crystal & space group & system & theory & volume [Å³/atom] & experiment \\
\hline
YNiAl2 & Cmcm, #63 & - & PET-OMat-S (machine-learned potential) & 17.8 & - \\
Ta2Co & I4/mcm & - & HSE06 & 15.2 & volume 15.49 Å³/atom (diffraction) \\
NbCoSi & P4/nmm, #129 & - & LDA & 13.0 & - \\
Ge2As2Te5 & P-3m1, #164 & - & rVV10 & 29.1 & - \\
La2Zn3Al & Cm, #8 & - & PBEsol & 21.5 & - \\
Ni3In2Se2 shandite & - & - & r2SCAN+rVV10 & 16.8 & - \\
NaLiO2 & P63/mmc & - & r2SCAN-L & 10.0 & - \\
MgPb3Sn2Se6 & C2/m, #12 & at a pressure of 4 GPa & HSE06 & 25.5 & - \\